{"compound": "YHfTaO6", "space_group": "#102", "method": "TM", "calculated minimum direct band gap [eV]": 3.622}
{"compound": "Li2MgGeTe4", "space_group": "#82", "method": "r²SCANh", "calculated minimum direct band gap [eV]": 2.175}
{"compound": "gamma-Si3N4", "measured": "band gap 4.85 eV (powder, soft X-ray emission and absorption)", "method": "HSE", "calculated minimum direct band gap [eV]": 4.847}
{"compound": "SrPbTi2SnO8", "space_group": "Cm", "system": "on the lattice of SrCaTi2SnO8", "method": "HSE", "calculated minimum direct band gap [eV]": 3.309}